We ran rVV10 on orthorhombic CBrN in #59 (pressure: 6 GPa) and found that its min. optical phonon freq. at Γ (imag. as negative) is 89.03 1/cm.
We ran DFT-PBEsol on cubic intermetallic BaLaPt4 in #216 and found that its min. optical phonon freq. at Γ (imag. as negative) is 71.47 1/cm, its dimensionless electron–phonon coupling λel-ph is 0.659 and its average distance an electron travels between collisions at room temperature is 4.185 nm.
When Y2SiS in P4/mmm (on the lattice of Y2SiSe) is calculated with TM, the electronic DOS in a window of about ±0.2 eV centered on the Fermi energy is 0.197 states/eV per atom and the average vF is 5.478 10⁵ m/s.
As measured, MoS2 (P63/mmc) at ambient pressure has a highest zone-centre phonon of 470 cm⁻¹ (300 K, infrared reflectivity). We ran DFT (LDA) on 3R-MoS2 in R3m (at 4 GPa) (remark: without LO-TO splitting) and found that its highest-frequency Γ mode without LO–TO splitting is 475 1/cm.
When rhombohedral intermetallic Zr2ZnAl3 in #166 is calculated with AM05, the mean atomic volume is 17 Å³ per atom.
When CsCdCuSe2 in Cmme is calculated with DFT-PBEsol (remark: without LO-TO splitting), the highest-frequency Γ mode without LO–TO splitting is 312 1/cm.
When trigonal Al2NP in #156 is calculated with DFT-PBEsol, the shear modulus (VRH average) is 54.99 GPa, the polycrystalline Young's modulus (Hill) is 142.6 GPa, the elastic constant C11 is 188.1 GPa, the elastic constant C12 is 71.95 GPa, the elastic constant C13 is 75.02 GPa and the elastic constant C33 is 237.3 GPa.
We ran DFT-r2SCAN on TiSHI in R3m and found that its directional harmonic mean hole mass ⟨1/mh*⟩⁻¹ is 1.238 m_e.
We ran DFT-HSE06 on tetragonal intermetallic TiNbZn2 in #123 (-2% uniaxial strain parallel to [100]) and found that its computed energy gap is 0.0 eV.
We ran SevenNet-l3i5 (machine-learned potential) on AgAuCuZn in Pmmm and found that its formation enthalpy is -0.1 eV/atom.
We ran r2SCAN+rVV10 on orthorhombic Sr3PbTe4 (strontium lead telluride) in #47 and found that its directional harmonic mean hole mass ⟨1/mh*⟩⁻¹ is 0.234 m_e.
We ran DFT-r2SCAN on hexagonal intermetallic YNi3Au2 in #191 (with the lattice vectors of YNi3Cu2) and found that its min. optical phonon freq. at Γ (imag. as negative) is 11.91 1/cm.
When triclinic Ag2HgBr2I2 in #1 (+1.5% equibiaxial strain in (010)) is calculated with PET-OMat-S (machine-learned potential), the mean atomic volume is 38 Å³ per atom.
When rhombohedral Ba3Ca3Bi2SbH3 in #155 is calculated with DFT-HSE06, the computed energy gap is 1.2 eV.
When rhombohedral LiCeS2 (lithium cerium sulfide) in #166 is calculated with AM05, the magnetic moment per atom is 0.2 Bohr magnetons per atom.
We ran DFT-PBEsol on trigonal SrLaAg2Si2 (strontium lanthanum silver silicide) in #164 (with the lattice vectors of SrLaAg2Ge2) (remark: doubtful: it relaxed to a cell whose proportions differ from the given one's by over 8%; without LO-TO splitting) and found that its highest-frequency Γ mode without LO–TO splitting is 241 1/cm.
When trigonal CGe12Si3 in #156 is calculated with DFT (LDA), the formation enthalpy is 0.2 eV/atom.
We ran DFT-r2SCAN on K2LiIrCl6 in I4/m (on the lattice of Rb2LiIrCl6) (remark: without LO-TO splitting) and found that its highest-frequency Γ mode without LO–TO splitting is 325 1/cm.
When tetragonal intermetallic MnRh2Al3 in #123 (+2% equibiaxial strain in (110)) is calculated with DFT-PBEsol (remark: without LO-TO splitting), the highest-frequency Γ mode without LO–TO splitting is 394 1/cm.
When hexagonal HfSe (hafnium selenide) in #194 (with the lattice vectors of TiSe) is calculated with DFT-r2SCAN, the min. optical phonon freq. at Γ (imag. as negative) is 150.0 1/cm.
When trigonal BaNi2As2 (barium nickel arsenide) in #164 is calculated with DFT-PBEsol, the formation enthalpy is -0.6 eV/atom.
When orthorhombic Rb2CuBr3Cl in #38 is calculated with MS-B86bl (remark: not the ground state), the magnetic moment per atom is 0.1 Bohr magnetons per atom.
When trigonal Ti6Al2N (titanium aluminum nitride) in #164 is calculated with DFT-HSE06, the electronic DOS in a window of about ±0.2 eV centered on the Fermi energy is 0.675 states/eV per atom.
When tetragonal Zn2IBr3 in #115 is calculated with DFT-PBEsol, the formation enthalpy is -0.4 eV/atom.